Computed values

Compound; Symmetry; Case; Theory; Remark; Result; observed
C15 ZrCr2; Fd-3m; neutral antisite zirconium on the chromium sublattice, supercell size: 24 atoms; LAK; -; average DOS within approximately ±0.4 eV of the Fermi level 0.803 states/eV per atom; -
chalcopyrite AgInSe2; I-42d; W substituting for In, 1 in 8; LC-ωPBE; doubtful; "computed widest band gap in the vicinity of the Fermi level 4.868 eV; M_tot per cell 1 Bohr magnetons; maximum local spin moment 0.697 Bohr magnetons"; undoped AgInSe2 (chalcopyrite, I-42d): band gap 1.24 eV (direct)
Zr3In; P63/mmc; -; r2SCAN; -; mean atomic volume 22.5 Å3/atom; Zr3In (Pm-3m): volume 22.18 Å³/atom (diffraction)
Ca6GeO8; Fm-3m; neutral lithium interstitial, supercell size: 30 atoms; HSE06; -; "computed widest band gap in the vicinity of the Fermi level 2.375 eV; computed ε(lowest unoccupied) − ε(highest occupied) 0.790 eV; M_tot per cell 1 Bohr magnetons; maximum local spin moment 0.184 Bohr magnetons"; -
strontium orthogermanate; P21/c; silicon at the oxygen position (site 3 of 4), 1 out of 16; HSE06; -; substitutional energy 6.84 eV; -
PtPd4Cu3; Pmma; -; mBEEF; -; average DOS within approximately ±0.4 eV of the Fermi level 0.849 states/eV per atom; -
NiAuZn3; P21/m; (010) surface plane, 5.5 Å thin film; PBEsol; -; E_vac − EF 4.56 eV; -
TaNiAl2; P4/mmm; (110) surface plane, 10.0 Å thin film; r²SCAN+rVV10; -; E_vac − EF 4.46 eV; -
gadolinium tantalate; P2/c; rhenium at the tantalum position, 1 out of 4; HSE06; doubtful; computed widest band gap in the vicinity of the Fermi level 2.215 eV; -
VPd3; Pm-3m; platinum at the palladium position, 1 out of 24; PBEsol; doubtful; M_tot per cell 9.53 Bohr magnetons; -
X1-lanthanum oxyorthosilicate; -; niobium at the silicon position, 1 out of 4; HSE06; -; "lattice constant a 9.386 angstrom; unit-cell edge length b 7.721 angstrom; c-axis length 6.982 angstrom; average bond length at the dopant site (4 nearest neighbors) 1.891 angstrom; relative change in volume per atom 2.571 %"; -
BiSb5Se6Te3; P1; neutral selenium monovacancy (site 4 of 6), supercell size: 30 atoms; HSE06+D3(BJ); -; "computed widest band gap in the vicinity of the Fermi level 0.406 eV; computed ε(lowest unoccupied) − ε(highest occupied) 0.356 eV"; -